Mo3S3Br (R-3): theory against experiment

Band gap. In the lab it is 0 eV (PbMo6S8 type, a metal, no gap). Calculations give 0.00 eV with r2SCAN+rVV10, 0.00 eV with DFT-HSE06, 0.00 eV with DFT-r2SCAN and 0.00 eV with optB86b-vdW.

Volume. Experiment gives 19.46 Å³/atom (diffraction). Calculations give 19.89 Å³/atom with DFT-r2SCAN, 19.45 Å³/atom with r2SCAN+rVV10 and 19.4 Å³/atom with optB86b-vdW.

Lattice constant a. Experiment gives 9.545 Å (diffraction). Calculations give 9.611 Å with DFT-r2SCAN.